Formula; Symmetry; System; Theory; Volume [Å3/atom]; observed
beta-Ge₃N₄; -; +1% equibiaxial strain in (0001); PET-OMAD-S (machine-learned potential); 12.6; -
Li₃AlAs₂Mo₂O₁₄; P1̄, No. 2; uniaxially strained by +2.4% along [001]; PBE; 11.8; unstrained Li3AlAs2Mo2O14 (P-1): volume 11.31 Å³/atom (298 K, diffraction)
PbCd₂F₆; I4/mmm, No. 139; +1.5% equibiaxial strain in (001); PET-MAD-S 1.6 (machine-learned potential); 14.6; -
InP; -; uniaxially strained by +2.4% along [001]; PET-OMat-S+D3(BJ) (machine-learned potential); 25.7; unstrained InP (F-43m): volume 25.27 Å³/atom (diffraction)